First-principles data

OsO$_{2}$F$_{4}$ [P6$_{1}$], (0001)-plane biaxial strain: +1.5%, cell clamped out of plane; HSE06+D3(BJ); theoretical smallest direct gap: 3.868 eV
Sn4SO7 [R3]; DFT (PBEsol) (remark: doubtful: the gap is so narrow that the bands may be crossed or inverted); theoretical smallest direct gap: 0.375 eV
cadmium pyrotantalate [C2/m], at the lattice parameters of Ca$_{2}$Ta$_{2}$O$_{7}$; M05-2X; theoretical smallest direct gap: 7.991 eV
Mg$_{6}$GeO$_{8}$ [Fm$\bar{3}$m], +1.6% (001) biaxial strain; WC; theoretical smallest direct gap: 4.250 eV
Mg2ScSbO6 [R3]; r2SCAN meta-GGA; theoretical smallest direct gap: 4.669 eV
W3MoS8 [Imm2], -2% biaxial strain in the (010) plane; DFT-LDA; theoretical smallest direct gap: 1.476 eV; vs measured: Mo0.25W0.75S2 (alloy, P63/mmc): optical gap = 1.9 eV (1 layer, reflectance contrast at room temperature)
Ba$_{4}$CdO$_{5}$ [I4/m]; B3LYP+SOC; theoretical smallest direct gap: 3.828 eV
Hg2SO4 [P2/c]; DFT-LDA; theoretical smallest direct gap: 2.578 eV
SiNH$_{6}$F [R3m]; RS-DDH; theoretical smallest direct gap: 8.786 eV
post-perovskite gallium(III) oxide; HSE06 hybrid DFT; theoretical smallest direct gap: 3.309 eV; vs measured: Ga2O3 (β, C2/m): smallest direct gap = 4.9 eV (ARPES)
Al$_{8}$N$_{2}$AsP$_{3}$Sb$_{2}$ [C2], at the lattice parameters of Ga$_{8}$N$_{2}$AsP$_{3}$Sb$_{2}$; evGW0@PBEsol; theoretical smallest direct gap: 1.575 eV; median energy of the optical transitions: 4.966 eV
Ti2ZrGeO8 [I-42m], on the lattice of Hf2ZrGeO8; DFT (PBEsol); theoretical smallest direct gap: 2.383 eV